First-principles data

ordered Ga0.5Al0.5N (space group P3m1), uniaxial strain ∥ [11-20]: +2% by hybrid DFT (HSE06) => computed E_g^dir 4.095 eV
Ir2Cu3Al3 (space group P-6m2) by MACE-MPA-0 (machine-learned potential) => bulk elastic modulus 155 GPa
NbZn2 (space group Fd-3m), at the lattice parameters of ZrZn2 by DFT (PBEsol) => computed band gap E_g 0.0 eV
chalcopyrite copper aluminum sulfide (space group I-42d), [100] axis strained by +4.5%, remaining dimensions unchanged by DFT (PBE) => average electron effective mass 0.20 m0 [experiment: unstrained CuAlS2 (I-42d): electron mass 0.12 m_e (single crystal, exciton reflectivity analysis)]
zinc(II) oxide by GW (G₀W₀@PBE) => computed E_g^dir 1.965 eV [experiment: band gap 3.3 eV (hexagonal)]
PtSSe (space group P-3m1), ordered P-3m1 structure with 12% unlike-atom pairs by DFT-LDA (remark: doubtful: it includes the strain energy of another functional's geometry) => ΔE relative to the P3m1 ordered structure (25% unlike pairs) -2.532 meV per atom
1T-titanium diselenide (space group P-3m1) by vdW-DF-cx => average DOS within approximately ±0.2 eV of the Fermi level 0.283 states/eV per atom, ⟨v_F⟩ 3.715 10⁵ m/s
W2MoS3Se3 (space group Cm), -0.8% biaxial strain in the (001) plane by mBJ => computed E_g^dir 1.606 eV
ZrTiH4 (space group C2/m), -3% biaxial strain in the (001) plane by DFT (PBE) => a 5.348 Å, b 3.277 Å, cell length c 5.796 Å, mass density 4.877 g/cc, average nearest-neighbor distance ⟨d_NN⟩ 1.944 Å, minimum first-shell distance around Zr 2.023 Å
Ni3Cu3Sn2 (space group R3m), at 10 GPa by DFT (PBEsol) => average DOS within approximately ±0.2 eV of the Fermi level 0.427 states/eV per atom
hcp magnesium metal, -1.5% (10-10) biaxial strain by DFT (PBEsol) => cell length c 5.015 Å, mass density 1.843 g/cc, average nearest-neighbor distance ⟨d_NN⟩ 3.104 Å, minimum first-shell distance around Mg 3.104 Å, longest Mg bond length in the first coordination shell 3.194 Å, out-of-plane strain ε_⊥ for the (10-10) orientation 0.820 % [experiment: unstrained Mg (hcp, P63/mmc): a = 3.21, c = 5.21 Å (298 K), density 1.7 g/cm³ (293 K)]
rhombohedral potassium niobium oxide (space group R3m), initial space group R3m by r²SCAN+D3(BJ)-ATM => formation enthalpy -2.8 eV per atom [experiment: KNbO3 (orthorhombic perovskite, Amm2): formation enthalpy -1336 kJ/mol (powder, 298 K, oxide melt solution calorimetry with thermochemical cycle)]
manganese(II) selenide (space group Cmc21), uniaxial strain ∥ [010]: +2% by PBE+U => net spin moment 0.0 Bohr magnetons per atom
zirconium ditelluride (space group P-3m1), -1% (0001) biaxial strain by DFT-LDA => average DOS within approximately ±0.2 eV of the Fermi level 0.337 states/eV per atom, ⟨v_F⟩ 5.623 10⁵ m/s, E_strained − E_unstrained 1.794 meV per atom, mean in-plane stress (negative in compression) -0.993 GPa
KInH2O2 (space group Amm2) by DFT (PBE) => computed E_g^dir 1.371 eV
Fe4Ni (space group Fmmm), -1% (001) biaxial strain by DFT (PBEsol) => average volume per atom 11 A^3/atom
W3Nb (space group P2/m) by PET-OMAD-S (machine-learned potential) => formation enthalpy 0.0 eV per atom
ordered Sn0.25Ge0.375Si0.375 (space group Cm), uniaxial strain ∥ [001]: +1.6% by DFT (r2SCAN) => average volume per atom 25 A^3/atom
Mn3Sn (space group P63/mmc), spins alternating (0001) planes by DFT (PBE) => net spin moment 0.0 Bohr magnetons per atom
15R-ZnS (space group R3m) by PET-OMat-S (machine-learned potential) => ΔE relative to P63mc (form 1) 0.25 meV per atom
ordered Hf0.5Zr0.5Si2 (space group F222) by optB86b-vdW => average DOS within approximately ±0.2 eV of the Fermi level 0.317 states/eV per atom
ordered GaTe0.5S0.5 (space group R-3m) by DFT (r2SCAN) => average DOS within approximately ±0.2 eV of the Fermi level 0.428 states/eV per atom, ⟨v_F⟩ 8.342 10⁵ m/s
MoSiC2 (space group P-4m2), +1% (001) biaxial strain by DFT-LDA => average DOS within approximately ±0.2 eV of the Fermi level 0.655 states/eV per atom, ⟨v_F⟩ 3.991 10⁵ m/s, E_strained − E_unstrained 1.968 meV per atom, mean in-plane stress (negative in compression) 2.669 GPa
ordered Mg0.6Zn0.4O (space group R-3m), -3% (0001) biaxial strain by DFT-LDA => direction-averaged hole mass m_h (harmonic mean) 1.126 m0